Calculated properties

ZnCuAgY3Mg3 in P-6, neutral Ag_Y, 27-site supercell; DFT (PBEsol); density of states within about 0.4 eV of the Fermi level 0.782 states/eV per atom
MoTaSi in Pnma, (001) surface plane, film thickness 8.0 Å; SevenNet-l3i5 (machine-learned potential); surface energy 2.13 J/m2
fcc neptunium dihydride, Ta_Np, substitution level 1/16; HSE12 (remark: not the ground state); density of states within about 0.4 eV of the Fermi level 0.141 states/eV per atom; spin polarisation near the Fermi level -38.64 %; net spin moment of the cell 59.95 μB; largest spin moment on one atom 3.191 μB
RuB2 in Pmmn, (100) surface, 5.7 Å film; DFT (r2SCAN); density of states within about 0.2 eV of the Fermi level 0.334 states/eV per atom
Ti4ZrHfN6 in P3m1, neutral Hf_Ti (site 1 of 4), 48-site supercell; DFT (r2SCAN); density of states within about 0.4 eV of the Fermi level 0.387 states/eV per atom
In3Au4Pd2 in C2/c, (001) surface plane, film thickness 10.2 Å; hybrid DFT (HSE06); theoretical band gap 0.00 eV
AISe in R3m, (11-20) surface plane, film thickness 4.3 Å; MACE-MPA-0 (machine-learned potential); surface energy 0.18 J/m2
lead borophosphate in P3_121, neutral P_i, 24-atom supercell, referenced to the pure elements; DFT (PBEsol); defect formation energy 4.20 eV
Sc6Sb3AsSe2 in C2/m, (010) surface, 17.7 Å film; r²SCAN+D3(BJ); work function 3.69 eV
alpha-PbO2-type GeO2 in Pbcn, Au substituting for Ge, 1 in 16; PET-OMat-S (machine-learned potential); substitution energy 6.29 eV
Co6TaTi5, film, in (010) orientation,, thickness ≈ 12 Å, indexed as {110} in the underlying cubic cell, Ni substituted for the outermost Co; BLYP; net moment 0.01 μB/atom
ZnNi4Y2As3 in P-4m2, neutral V_Y, 30-atom supercell, referenced to the pure elements; PET-OMat-S (machine-learned potential); defect formation energy 3.84 eV
Al2Zr5HfN2 in Amm2; hybrid DFT (HSE06); volume 17.2 Å³/atom
yttrium indate in Pnma, (001) surface plane, film thickness 8.2 Å; SG4 (remark: doubtful: it includes the strain energy of another functional's geometry); surface energy 1.27 J/m2
VMo in Fd-3m, (110) surface, 17.2 Å film; DFT-LDA; density of states within about 0.2 eV of the Fermi level 0.946 states/eV per atom
AlCoY3S7 in P6_3, neutral V_Y, 24-atom supercell, referenced to the pure elements; SevenNet-l3i5+D3(BJ) (machine-learned potential); defect formation energy 6.67 eV
Al2AgMgSr in Imm2, (010) surface plane, film thickness 6.8 Å; hybrid DFT (HSE06); work function 3.52 eV
karrooite (MgTi2O5) in Cmcm, Ca substituting for Ti, 1 in 12; DD-r²SCANH (remark: doubtful); theoretical widest gap near the Fermi level 2.761 eV; vs experimental value: undoped MgTi2O5 (Cmcm): band gap 3.6 eV (298 K)
WTaGe in P-62m; r²SCAN-L; volume 16.1 Å³/atom
BaAgZn2 in R-3m; WC; density of states within about 0.4 eV of the Fermi level 0.635 states/eV per atom
SnSrNa2I6 in R3, Li_Na (site 2 of 2), substitution level 1/6; HISS; theoretical widest gap near the Fermi level 3.938 eV; theoretical gap between filled and empty levels 3.938 eV
CdNi4Lu in F-43m, neutral Ni_Cd, 24-atom supercell, referenced to the pure elements; hybrid DFT (HSE06) (remark: doubtful: it includes the strain energy of another functional's geometry); defect formation energy 1.00 eV
W2As3 in C2/m; hybrid DFT (HSE06); density of states within about 0.4 eV of the Fermi level 0.260 states/eV per atom
Ga2In2N3As in P3m1, (11-20) surface plane, film thickness 8.9 Å; DFT (r2SCAN); ionization energy 4.83 eV
Al2Co2Ni2CuAg in Cmmm; DFT (r2SCAN); density of states within about 0.4 eV of the Fermi level 0.632 states/eV per atom; spin polarisation near the Fermi level -49.00 %; largest spin moment on one atom 1.270 μB
Sr5Si4 in C2/m, (010) surface plane, film thickness 7.2 Å; HISS; theoretical band gap 0.00 eV
Cu3NiCo2 in P3m1, Fe_Cu (site 1 of 6), x_Fe = 5.56%; DFT (PBEsol) (remark: doubtful: the cells may be in different spin or electronic states, so their differences needn't come from the stated change); spin polarisation near the Fermi level -52.67 %; net spin moment of the cell 24.02 μB
Au2Mg2Ca in I4/mmm, In_Mg, substitution level 1/10; DFT (r2SCAN); lattice constant a 4.250 Å; lattice constant c 12.38 Å; mean distance from the doped site to its 8 nearest neighbours 2.899 Å; change in volume per atom 0.544 %
Pt5PdGe2Si in Amm2; PET-OMAD-S (machine-learned potential); energy of formation -0.54 eV/atom
Pt3CoFe4 in C2/m, Pd_Pt (next to 4 Co and 8 Fe), substitution level 1/12; hybrid DFT (HSE06) (remark: doubtful: the cells may differ in a second way, such as a distortion that only some of them made, so their differences needn't come from the stated change); density of states within about 0.4 eV of the Fermi level 0.222 states/eV per atom; spin polarisation near the Fermi level -12.93 %; net spin moment of the cell 65.9 μB; largest spin moment on one atom 3.586 μB
SrZn2F6 in C2/m, (010) surface, 4.0 Å film; HISS; ionization energy 10.13 eV
stannous sulfide in P4/nmm, (001) surface plane, film thickness 17.2 Å; hybrid DFT (HSE06); theoretical smallest direct gap 1.216 eV; vs experimental value: bulk SnS (Pnma): smallest direct gap 1.23 eV (20 K, photoreflectance)